compound & space group & system & theory & remark & result & measured \\
\hline
TaMo2Si2C5 & P3m1 & - & LDA & - & mean density of states in a window of roughly ±0.2 eV centred on E_F 0.460 states/eV per atom & - \\
BaCaCdSb2 & Cmc21 & - & M11 & - & calculated min. direct gap 5.406 eV & - \\
Ca3CuN2O & P4/mmm & +3% uniaxial strain along [001] & r2SCAN & - & average lateral strain -0.651 % & - \\
Sc3Zr3MnSb2 & P-62m & at 1 GPa & PBEsol & - & mean density of states in a window of roughly ±0.2 eV centred on E_F 1.227 states/eV per atom; degree of spin polarisation around E_F 7.70 %; maximum local spin moment 0.637 μ_B & - \\
Fe3As & Pm-3n & - & SOGGA & - & atomic volume 11.5 Å3/atom & - \\
Ca2CuWO6 & C2/m & on the lattice of Sr2CuWO6 & r2SCAN & - & calculated band gap 0.82 eV & - \\
MnCo2Ni & P4/mmm & - & LDA & not the ground state; doubtful & formation energy per atom 0.00 eV atom⁻¹ & - \\
Cs2AuCuTe2 & C2/m & - & LDA & - & average electron effective mass 0.25 mₑ & - \\
BaCu2AlS4 & I-42m & - & SevenNet-0 (machine-learned potential) & - & G_Hill 17.24 GPa; E_Hill 46.61 GPa; second-order elastic constant C11 83.99 GPa; second-order elastic constant C12 59.78 GPa; second-order elastic constant C13 39.04 GPa; second-order elastic constant C33 54.37 GPa & - \\
AlPb2NbO6 & Amm2 & - & HSE06@PBE & - & calculated band gap 2.97 eV & - \\
Mg2InO4 & I4/mmm & - & r2SCAN & - & mass density 4.157 g/cm^3; nearest-neighbor distance averaged over all atoms 1.939 angstrom; a-axis length 4.086 angstrom; lattice parameter c 10.88 angstrom; ⟨d_NN⟩ (In site, 6-fold coordination) 2.072 angstrom & - \\
V6Ga2C & P4/mmm & - & BEEF-vdW & - & mean density of states in a window of roughly ±0.2 eV centred on E_F 0.762 states/eV per atom & - \\
AlB3P3As & Cm & - & HSEsol & - & calculated band gap 1.15 eV & - \\
CrTa2CN2 & I4/mmm & - & PET-OMat-S (machine-learned potential) & - & compression modulus 249 GPa & - \\
cubic germanium(II) telluride & Fm-3m & - & LDA & - & atomic volume 24.9 Å3/atom & volume = 27.16 Å³/atom (diffraction) \\
Mg4Te2I3Br & Cm & - & HISS & doubtful & average electron effective mass 0.34 mₑ & - \\
Ti3Ru2Ir & I4/mmm & I4/mmm order with 56% unlike pairs & PBEsol & - & calculated band gap 0.00 eV & - \\
ZrCo2SiGe & I4mm & - & PET-OMat-S (machine-learned potential) & - & formation energy per atom -0.64 eV atom⁻¹ & - \\
Ti6Bi2P & P-62m & - & PBEsol & - & atomic volume 17.7 Å3/atom & - \\
Pt5Ni3 & P4/mmm & spins ferromagnetic & r2SCAN & - & total magnetic moment per atom 0.58 μ_B/atom & - \\
Co2AlSi & Fm-3m & spins alternating (111) planes & WC & - & mean density of states in a window of roughly ±0.4 eV centred on E_F 0.762 states/eV per atom; maximum local spin moment 0.000 μ_B & - \\
NbSe2 & P63/mmc & - & LDA & - & mean density of states in a window of roughly ±0.4 eV centred on E_F 0.630 states/eV per atom & - \\
CaRh2S6 & P-31m & - & PET-OMAD-S (machine-learned potential) & - & lowest zone-center optical phonon frequency (negative if imaginary) -80.24 cm-1 & - \\
Ca4Bi2O & I4/mmm & - & r2SCAN & - & hole eff. mass (directional harmonic avg.) 0.230 mₑ & - \\
ordered HfS1.2Te0.8 & P3m1 & +0.75% biaxial strain in the (0001) plane & rev-vdW-DF2 & - & calculated band gap 0.00 eV & - \\
Ca4HgTe4S & Immm & - & HSE06 & - & formation energy per atom -1.49 eV atom⁻¹ & - \\
PbTaNbO6 & P-1 & P-1 order with 33% unlike pairs & PBEsol & doubtful: it relaxed to a cell whose proportions differ from the given one's by over 8% & total energy with respect to the Cm-ordered phase -0.172 meV/atom & - \\
TiNb3C4 & Pmm2 & - & r2SCAN+D3(BJ)-ATM & doubtful: it includes the strain energy of another functional's geometry & formation energy per atom -0.38 eV atom⁻¹ & - \\
Co6PdRu & Pmm2 & - & LDA & - & total magnetic moment per atom 1.14 μ_B/atom & - \\
Zr4TiNbN6 & Amm2 & - & PET-OMat-S (machine-learned potential) & - & compression modulus 236 GPa & - \\
MgCdZnSe3 & Imm2 & - & PBEsol & - & transverse elastic wave velocity in the polycrystal 1.949 km/s; Debye temperature from elastic constants 221.7 K & - \\
Sr2Hg2As3 & C2/m & - & SevenNet-l3i5 (machine-learned potential) & - & compression modulus 40 GPa & - \\